Computed values

Compound & Symmetry & System & Theory & Remark & Result & observed \\
\hline
Ba$_{2}$Pd$_{2}$SeS$_{3}$ & #2 & - & HLE16 & doubtful & hole mass (harmonic mean over directions) 2.207 m_e & - \\
CuSiAsS & #160 & - & PBE0 & - & onset of strong absorption (10 per μm) 2.870 eV; reflectance at 589 nm 26.89 %; refractive index at 589 nm 3.153; extinction coefficient at 589 nm 0.059; refractive index at 193 nm 2.215; extinction coefficient at 193 nm 2.160 & - \\
VBSbO & #129 & - & r²SCAN & - & magnetic moment 0.70 μB/atom & - \\
Hf$_{2}$TiSiO$_{8}$ & #10 & under 9 GPa pressure & r²SCAN & - & volume 10.4 Å³/atom & - \\
TaNbCo$_{3}$Cu & #160 & - & PBEsol & - & density of states within about 0.2 eV of the Fermi level 1.197 states/eV per atom & - \\
PdPt$_{2}$Al & #123 & - & LDA & - & density of states within about 0.2 eV of the Fermi level 0.749 states/eV per atom; mean Fermi velocity 3.809 10⁵ m/s & - \\
C2H6Cd & P21/c & at 0.5 GPa & rVV10 & - & volume 9.9 Å³/atom & C2H6Cd (P21/c) at ambient pressure: volume = 11.16 Å³/atom (150 K, diffraction) \\
C$_{12}$H$_{20}$CoN$_{2}$O$_{12}$ & #12 & under 2 GPa pressure & r2SCAN+SOC & - & magnetic moment 0.06 μB/atom & - \\
W$_{3}$Se$_{2}$Te$_{4}$ & #187 & - & rev-vdW-DF2 & - & volume 24.6 Å³/atom & - \\
LiSc2Ni & P4/mmm & on the lattice of MgSc2Ni & AM05 & - & calculated band gap 0.00 eV & - \\
B$_{3}$P$_{2}$As & #25 & - & PET-OMat-S (machine-learned potential) & - & elastic Debye temperature 849.7 K & - \\
Mg$_{3}$ZnSe$_{3}$Te & #6 & - & PBEsol & - & volume 26.8 Å³/atom & - \\
Nb$_{4}$W$_{2}$Mo$_{3}$ & #164 & - & LDA (VWN) & doubtful & density of states within about 0.2 eV of the Fermi level 0.570 states/eV per atom & - \\
SrCaP$_{4}$ & #5 & - & r²SCAN & - & volume 22.5 Å³/atom & - \\
Ba$_{3}$Y$_{4}$O$_{9}$ & #146 & under biaxial strain of +2% in the (10$\bar{1}$0) plane & PET-OMAD-S (machine-learned potential) & - & volume 17.1 Å³/atom & - \\
Sn2HfO4 & P42/mbc & - & HSE06 & - & calculated smallest direct gap 2.718 eV; shear modulus (Hill average) 22.25 GPa; Young's modulus (Hill average) 59.67 GPa; elastic constant C11 70.71 GPa; elastic constant C12 64.38 GPa; elastic constant C13 31.69 GPa & - \\